Simulation summary

When a (0 1 0)-oriented Ge2SiN4 surface (P21/m, #11) (6.0 Å thick film) is calculated with HSE06@PBE, the calculated Eg is 2.69 eV.
We ran MACE-MPA-0 (machine-learned potential) on Ti2Co3GeSi3 (Amm2) and found that its Hill shear modulus is 36.68 GPa, its polycrystalline Young's modulus (Hill) is 102.2 GPa, its ν (Hill average) is 0.393, its aggregate compressional wave velocity VP is 5.878 km s⁻¹, its speed of sound (shear waves, polycrystal) is 2.465 km s⁻¹ and its elastic Debye temperature θD is 351.9 K.
We ran DFT (PBE) on TiMoN2 (P-6m2, #187) and found that its lattice parameter a is 2.866 Å, its lattice parameter c is 5.578 Å, its ρ is 7.190 g/cm^3, its mean nearest-neighbour (NN) spacing is 2.154 Å and its shortest interatomic distance is 2.144 Å.
When a neutral interstitial H atom in monoclinic Ga2Se3 (Se-rich case, periodic cell with 30 atoms) is calculated with rSCAN (remark: doubtful: it includes the strain energy of another functional's geometry), the formation enthalpy is 1.39 eV.
When a (1 1 0)-oriented zinc blende Si0.5Ge0.5 surface (11.7 Å slab, dangling bonds saturated with H) is calculated with HSE06@PBE, the calculated direct band gap is 1.570 eV.
When AlIn5N6 (P31m, #157) is calculated with MACE-MPA-0+D3(BJ) (machine-learned potential), the formation enthalpy is -0.29 eV/atom.
We ran PBE+D3(BJ) on a sheet of Sn3S2Se3Te (Cm) (1 layer) and found that its formation enthalpy is -0.27 eV/atom.
When the (110) surface of NbMo (I41/amd) (6.7 Å film) is calculated with DFT (LDA) (remark: doubtful: the k-mesh, or the interpolation on it, may be too coarse), the density of states N(E) averaged over approximately EF ± 0.2 eV is 1.163 states/eV per atom.
We ran DFT (PBEsol) on a neutral Ti-site vacancy (site 1 of 2) in La2Ti2SiO9 (C2/m, #12) (28-atom supercell, elemental reference states) and found that its formation enthalpy is 15.03 eV.
When the (11-20) surface of AlB2-type ScB2 (P6/mmm) (10.9 Å film) is calculated with DFT (PBE) (remark: doubtful: it includes the strain energy of another functional's geometry), the surface energy is 2.99 J/m^2.
When a (11-20)-oriented MgSiN2 surface (R3m, #160) (9.2 Å thick film) is calculated with HSE06@PBE, the ionization potential is 5.62 eV.
In experiments on bulk CaCl2 (Pnnm), the band gap is 10.5 eV (single crystal, XPS and quantum yield). When the (110) surface of CaCl2 (Fm-3m) (9.4 Å film) is calculated with HSEsol, the calculated direct band gap is 5.808 eV.
In experiments on Fe (phase not stated), the work function is 4.5 eV (single crystal, (110) face, stepped surface). When a (1 1 0)-oriented Fe surface (Fm-3m, #225) (6.0 Å thick film) is calculated with PW91 (remark: doubtful), the workfunction is 4.08 eV.
When a (0 1 0)-oriented Al2GeSiO7 surface (Cm, #8) (11.8 Å thick film) is calculated with MACE-MPA-0+D3(BJ) (machine-learned potential), the surface energy is 1.92 J/m^2.
As measured, CsCd4As3 (P4/mmm) has a volume of 27.29 Å³/atom (200 K, diffraction). When CsCd4As3 (R-3m, #166) is calculated with PET-OMAD-S (machine-learned potential), the average volume per atom is 27.4 Å^3/atom.
When a (0 1 0)-oriented orthorhombic PtSi surface (Pnma, #62) (7.3 Å thick film) is calculated with DFT (PBE), the mean nearest-neighbour (NN) spacing is 2.390 Å, the distance between the top and bottom atomic planes of the slab is 5.401 Å and the shortest interatomic distance is 2.362 Å.
We ran DFT (PBEsol) on a neutral Te-site vacancy (site 2 of 2) in Cd3Se2Te (P3m1, #156) (36-atom supercell, elemental reference states) and found that its formation enthalpy is 2.19 eV.
When a (1 1 0) slab of galena (PbS) (12.7 Å thick film) is calculated with CHGNet 0.3.0 (machine-learned potential), the surface energy is 0.17 J/m^2.
When Co3AlFe2 (P-3m1, #164) is calculated with DFT (PBEsol), the average volume per atom is 11.2 Å^3/atom.
When a sheet of SnMoS4 (Pmmn) (1 layer) is calculated with PBE+D3(BJ), the workfunction is 5.85 eV.
Experimentally, undoped CuAlS2 (chalcopyrite, I-42d) has a band gap of 3.5 eV (direct). We ran PBE+D3(BJ) on Cl on the S site in chalcopyrite CuAlS2 (on 1 of 16 sublattice sites) and found that its calculated largest energy gap near the Fermi level is 1.227 eV and its calculated E_LUMO − E_HOMO is 0.000 eV.
We ran hybrid DFT (HSE06) on the (11-20) surface of Ga2AlAs3 (P3m1) (8.0 Å film) and found that its calculated Eg is 1.68 eV.
We ran DFT (r2SCAN) on bcc Mo and found that its density of states N(E) averaged over approximately EF ± 0.4 eV is 0.607 states/eV per atom.
When a (1 0 0)-oriented ordered Zr0.5Ti0.5O2 surface (C2/m, #12) (10.1 Å thick film) is calculated with PBE+U, the EA is 3.35 eV.
We ran DFT (PBEsol) on CuInF4 (C2/m, #12) and found that its formation enthalpy is -1.92 eV/atom.
We ran DFT (r2SCAN) on CdZn3SeSTe2 (Cm, #8) and found that its hole effective mass mh* harmonically averaged over directions is 0.267 m0.
When S on the Te site in antifluorite Rb2Te (on 1 of 8 sublattice sites) is calculated with DFT (PBEsol), the substitution energy is 0.00 eV.
We ran AM05 on Pt substituting for Pd in LiPd2Sn (Fm-3m) (1 in 16) (remark: doubtful: it includes the strain energy of another functional's geometry) and found that its substitution energy is 0.10 eV.
When a (1 0 0)-oriented Ga3PAsSb surface (Imm2, #44) (4.1 Å thick film) is calculated with DFT (PBE), the EA is 3.88 eV.
We ran PBE+D3(BJ) on a (1 0 0)-oriented CaBe2Ge2 surface (P4/nmm, #129) (4.0 Å thick film) and found that its calculated Eg is 0.00 eV.
When Mg5CdSe4S2 (Cm) is calculated with DFT (PBEsol), the formation enthalpy is -1.16 eV/atom.
When a sheet of SnSb2Se2Te2 (R3m) (1 layer) is calculated with vdW-DF-cx, the cleaving energy is 0.45 J/m^2.